Computed values

- 1T-tin diselenide, +1.5% [1-100] uniaxial strain: GW (G0W0 from PBE) calculated direct gap E_g,dir 1.151 eV [lab value: unstrained SnSe2 (CdI2 type, P-3m1): smallest direct gap 1.97 eV (single crystal, 77 K, allowed direct transitions, optical absorption edge)]
- ordered AlTe0.25Se0.5S0.25 in P3m1, +1.5% biaxial strain in (0001), no Poisson relaxation: DFT-LDA calculated direct gap E_g,dir 1.351 eV
- RbAgBr2 in P-3m1: GGA-PBE calculated direct gap E_g,dir 2.255 eV
- Bi2Sr4O in I4/mmm: GGA-PBEsol calculated direct gap E_g,dir 0.862 eV
- Zn3Mg3S5Se in P3m1: r²SCAN calculated direct gap E_g,dir 2.404 eV
- antifluorite sodium selenide, -1% [001] uniaxial strain: GW (G0W0 from PBE) calculated direct gap E_g,dir 3.459 eV
- Y2CdP2Br2 in R3m: HSE calculated direct gap E_g,dir 1.253 eV
- orthorhombic indium monosulfide: r²SCAN calculated direct gap E_g,dir 1.974 eV [lab value: smallest direct gap 2.44 eV (single crystal, 300 K, optical measurements)]